compound; symmetry; system; method; remark; calculated band-gap energy [eV]; experimental value
SrZnO2; R-3m; -; vdW-DF2; -; 2.03; SrZnO2 (Pnma): band gap = 3.95 eV (nanostructure, optical absorption edge)
Fr4AgBr3; Cmmm; -; SCAN0; -; 3.23; -
CdSe2; Fm-3m; -; DFT (r2SCAN); -; 0.00; -
C4H6N4O3Se2; P-1; -; HSE06+D3(BJ); -; 4.30; -
CuV3O8; C2/m; -; hybrid DFT (HSE06); doubtful; 2.22; -
Ag2GeS3; Cmc2_1; -; hybrid DFT (HSE06); -; 1.69; optical gap = 2.04 eV (extrapolated as for an indirect gap, at an unstated temperature, by diffuse reflectance, on a polycrystalline sample)
CrRu2; C2/m; -2.4% biaxial strain in the (001) plane; DFT (PBEsol); -; 0.00; -
Sc2Te3; Fddd; -; TPSSh; -; 0.55; -
SrNiH6; R-3m; -; DFT (PBEsol); -; 1.72; -
Zn2Mg3S4Se; R3m; -; DFT (PBEsol); -; 1.89; -
Cu2Al3; P-3m1; +1.6% uniaxial strain along [1-100]; vdW-DF-cx; -; 0.00; -
Ga4Al2N5Sb; Cm; -; DFT (r2SCAN); -; 0.00; -